Calculated properties

GGA-PBE predicts that Sc₂PbS₄ (scandium lead sulfide) (Pnma, #62) has a cell length a of 11.78 Å, a lattice constant b of 3.778 Å, a lattice constant c of 13.76 Å, a crystallographic density Dx of 4.615 g/cm^3, an average nearest-neighbour interatomic distance of 2.643 Å and a shortest Sc–neighbor distance in the first coordination shell of 2.551 Å. Experimentally, it has a = 11.659, b = 3.753, c = 13.693 Å (diffraction, on the paper's own axes). Experimentally, Sc2PbS4 (orthorhombic) has a density of 4.711 g/cm³ (X-ray density).
MACE-MPA-0 (machine-learned potential) predicts that IrNi₃Si₈ (iridium nickel silicide) (P4/mmm, #123) has a compression modulus of 169 GPa.
GGA-PBEsol gives Pb2CGe (R3m) (+3.6% shear strain between [0001] and [1-100]) an average nearest-neighbour interatomic distance of 2.405 Å, a shortest Pb–neighbor distance in the first coordination shell of 2.278 Å and a longest Pb bond length in the first coordination shell of 2.433 Å.
AM05 predicts that SrPbTi₂O₆ (strontium lead titanium oxide) (P4/mmm, #123) has a calculated direct gap Eg,dir of 2.014 eV.
GGA-PBEsol gives TiMoCN (P3m1) (-3.6% biaxial strain in the (10-10) plane) (remark: doubtful: the k-mesh, or the interpolation on it, may be too coarse) a density of electronic states g(E) within roughly 0.2 eV on either side of the Fermi level of 0.358 states/eV per atom.
CHGNet 0.3.0 (machine-learned potential) predicts that LaPd2Ga3 (P6/mmm) (+1.2% biaxial strain in the (10-10) plane) has a volume of 18.9 Å³ per atom. Experimentally, unstrained LaPd2Ga3 (P6/mmm) has a volume of 18.29 Å³/atom (diffraction).
GGA-PBEsol predicts that Pt3SSe5 (P3m1) (remark: doubtful: it includes the strain energy of another functional's geometry) has an E_form of -0.40 eV per atom.
PET-OMAD-S+D3(BJ) (machine-learned potential) predicts that LiScS₂ (lithium scandium sulfide) (R3̄m, #166) (-3% biaxial (0001) strain at constant perpendicular cell length) has an E_strain of 17.28 meV/atom and a direction-averaged in-plane stress σip (positive for tension) of -5.997 GPa.
r2SCAN+rVV10 predicts that AlB3N3P (P3m1) has a calculated direct gap Eg,dir of 0.962 eV.
r²SCAN gives the Hf-Ag-Sn compound HfAg₅Sn₂ (Pmm2, #25) (biaxially strained by +2% in the (100) plane) a density of electronic states g(E) within roughly 0.2 eV on either side of the Fermi level of 0.354 states/eV per atom, an E_strain of 5.772 meV/atom and a direction-averaged in-plane stress σip (positive for tension) of 2.365 GPa.
r²SCAN gives ordered Hf₀.₂₅Ti₀.₇₅Si (P2₁/m, #11) a density of electronic states g(E) within roughly 0.4 eV on either side of the Fermi level of 0.351 states/eV per atom.
LDA predicts that wurtzite InSb (P63mc) has a lowest Γ-point phonon frequency excluding acoustic modes (imaginary reported as negative) of 29.23 cm-1.
RPBE predicts that Cu₃Si (tricopper silicide) (P6̄m2, #187) has a volume of 12.8 Å³ per atom.
HSE06 predicts that γ-Ge3N4 (Fd-3m) has a calculated bandgap of 3.19 eV.
LDA gives chalcopyrite zinc germanium arsenide a compression modulus of 73 GPa.
GGA-PBE predicts that TiTa₂NbO₈ (titanium tantalum niobium oxide) (Cmmm, #65) (at p = 4 GPa) has a cell length a of 6.873 Å, a lattice constant b of 6.810 Å, a lattice constant c of 5.922 Å, a crystallographic density Dx of 7.557 g/cm^3, an average nearest-neighbour interatomic distance of 2.015 Å and an avg. NN distance at the Ta site (6 neighbors) of 2.033 Å.
GGA-PBE gives CuAl3 (R-3m) a density of electronic states g(E) within roughly 0.2 eV on either side of the Fermi level of 0.412 states/eV per atom and a ⟨vF⟩ of 9.195 10⁵ m/s.
BLYP predicts that PtGe₃Se₃Te (P4/mmm, #123) ([110] axis strained uniaxially by +2%) has a calculated bandgap of 0.00 eV.
GGA-PBEsol predicts that Hg2SeS (P-4m2) (on the lattice of Cd2SeS) has a calculated bandgap of 0.00 eV.
GGA-PBE predicts that Hf₂TiCr₂Ge₃ (hafnium titanium chromium germanide) (Cmcm, #63) has a magnetic moment per atom of 0.30 μB/atom.
GGA-PBE predicts that a free-standing 2D crystal of VSnSe₄ (vanadium tin selenide) (+1% in-plane uniaxial strain perpendicular to the shortest lattice vector) (remark: doubtful) has a spin polarization near the Fermi level of 49.22 % and a largest atomic spin magnetic moment of 0.846 μ_B.
GGA-PBEsol predicts that NaLiCu₂Se₂ (sodium lithium copper selenide) (Immm, #71) (+2% biaxial (001) strain at constant perpendicular cell length) has an average nearest-neighbour interatomic distance of 2.412 Å, a shortest Cu–neighbor distance in the first coordination shell of 2.247 Å and a longest Cu bond length in the first coordination shell of 2.264 Å.
MACE-MPA-0 (machine-learned potential) gives ZrMoN₂ (zirconium molybdenum nitride) (P6̄m2, #187) (biaxially strained by +1.5% in the (0001) plane) a volume of 11.4 Å³ per atom.
GGA-PBEsol predicts that Zn₄HfSiO₈ (I4̄, #82) has an E_form of -2.14 eV per atom.